{"formula": "(100) Ni₂GaSb surface", "sg": "Pmn2₁, no. 31", "case": "5.5 Å film", "xc": "DFT (PBE)", "density of states N(E) averaged over approximately E_F ± 0.2 eV [states/eV per atom]": 0.653}
{"formula": "Ba2HfZrO6", "sg": "P4/mmm", "case": "F substituting for O (next to 2 Zr), 1 in 18", "xc": "DFT (PBE)", "substitutional energy [eV]": 0.90}
{"formula": "ScAlSb₂", "sg": "R3m, no. 160", "case": "Ca atom occupying a Sc lattice site, 1 in 7", "xc": "DFT (PBEsol)", "remark": "doubtful", "total spin moment m_s of the cell [μB]": 0.490, "maximum site-projected spin moment [μB]": 0.069}
{"formula": "ordered W₀.₅Mo₀.₅Se₁.₂₅Te₀.₇₅", "sg": "P3m1, no. 156", "case": "S atom occupying a Se lattice site (site 4 of 5), 1 in 15", "xc": "rev-vdW-DF2", "computed HOMO-LUMO energy gap ΔE_HL [eV]": 0.087}
{"formula": "(110) IrCu surface", "sg": "P4/mmm, no. 123", "case": "11.3 Å film", "xc": "MACE-MPA-0 (machine-learned potential)", "surface energy per unit area [J/m2]": 1.91}
{"formula": "HfGa", "sg": "P6̄m2, no. 187", "xc": "DFT (PBE)", "a-axis length [Å]": 3.127, "c-axis length [Å]": 4.620, "density ρ [g/cm³]": 10.53, "avg. NN distance r_NN [Å]": 2.932, "closest atom–atom distance [Å]": 2.932}
{"formula": "InS", "sg": "Pnnm", "case": "(010) surface, 16.0 Å film", "xc": "PBEsol+D3", "remark": "doubtful: it includes the strain energy of another functional's geometry", "surface energy per unit area [J/m2]": 1.01}
{"formula": "Sc2Al", "sg": "P63/mmc", "case": "Ga substituting for Al, 1 in 12", "xc": "DFT (PBEsol)", "substitutional energy [eV]": -0.48}
{"formula": "Ba₂TiSnO₆", "sg": "Fm3̄m, no. 225", "xc": "rigid-ion Morse (force field)", "remark": "doubtful", "ΔE_mix vs. R3m BaTiO₃ and R3m BaSnO₃ [meV atom⁻¹]": -4.993}
{"formula": "Mg₆S₄SeTe", "sg": "P3m1, no. 156", "case": "Cl atom occupying a S lattice site (site 2 of 4), 1 in 16", "xc": "HSE06 hybrid DFT", "computed width of the largest electronic gap close to E_F [eV]": 1.926, "computed HOMO-LUMO energy gap ΔE_HL [eV]": 0.000}
{"formula": "SnSi3", "sg": "Pmma", "case": "Ga substituting for Sn, 25% Ga", "xc": "DFT (PBEsol)", "density of states N(E) averaged over approximately E_F ± 0.4 eV [states/eV per atom]": 0.085}
{"formula": "(100) Zr₂Zn surface", "sg": "I4/mmm, no. 139", "case": "6.6 Å film", "xc": "PET-MAD-S 1.6 (machine-learned potential)", "surface energy per unit area [J/m2]": 1.87}
{"formula": "ordered KCl₀.₅Br₀.₅", "sg": "R3̄m, no. 166", "xc": "HSE06+D3(BJ)", "computed width of the largest electronic gap close to E_F [eV]": 5.807, "computed HOMO-LUMO energy gap ΔE_HL [eV]": 5.807}
{"formula": "beta1-NiZn", "sg": "P4/mmm", "case": "(110) surface, 9.4 Å film", "xc": "WC", "density of states N(E) averaged over approximately E_F ± 0.2 eV [states/eV per atom]": 0.492}
{"formula": "Ga2NP", "sg": "P-4m2", "case": "S substituting for N, 1 in 8", "xc": "MS2", "computed HOMO-LUMO energy gap ΔE_HL [eV]": 0.000}
{"formula": "CaBeZnGe₂", "sg": "P4/nmm, no. 129", "xc": "DFT (PBE)", "remark": "doubtful: it includes the strain energy of another functional's geometry", "E_form [eV per atom]": -0.28}
{"formula": "L12 FeNi₃", "xc": "SCAN", "remark": "doubtful: it includes the strain energy of another functional's geometry", "enthalpy of mixing ΔH_mix with respect to pure Fm3̄m nickel and Fm3̄m iron [meV atom⁻¹]": -209.4}
{"formula": "MoSe2", "case": "sheet", "xc": "DFT (PBEsol)", "ionization potential [eV]": 5.36}
{"formula": "(100) AgInBi surface", "sg": "Imm2, no. 44", "case": "4.8 Å film", "xc": "r2SCAN meta-GGA", "remark": "doubtful: it includes the strain energy of another functional's geometry", "surface energy per unit area [J/m2]": 0.40}
{"formula": "iron chromium sulfide", "sg": "Fd3̄m, no. 227", "case": "neutral Fe-on-Cr antisite defect, 28-atom cell, from the pure elements", "xc": "r2SCAN meta-GGA", "remark": "doubtful: it includes the strain energy of another functional's geometry", "E_form [eV]": 1.37}
{"formula": "cesium magnesium chloride", "sg": "P6₃/mmc, no. 194", "case": "Br atom occupying a Cl lattice site, 1 in 18", "xc": "DFT (PBE)", "computed width of the largest electronic gap close to E_F [eV]": 4.960, "computed HOMO-LUMO energy gap ΔE_HL [eV]": 4.960, "experiment": "undoped CsMgCl3 (P63/mmc): band gap 8.5 eV"}
{"formula": "brucite-type H₂ZnO₂", "case": "sheet, 4 layers", "xc": "PBE+D3(BJ)", "EA [eV]": 1.48}
{"formula": "WHfSe₄", "sg": "Cm, no. 8", "case": "sheet, 1 layer", "xc": "optB88-vdW", "density of states N(E) averaged over approximately E_F ± 0.2 eV [states/eV per atom]": 0.597}
{"formula": "Ag2PdSn", "sg": "Pmmn", "case": "(100) surface, 9.3 Å film", "xc": "DFT-LDA", "avg. NN distance r_NN [Å]": 2.736, "film thickness (nucleus to nucleus) [Å]": 7.240, "closest atom–atom distance [Å]": 2.633}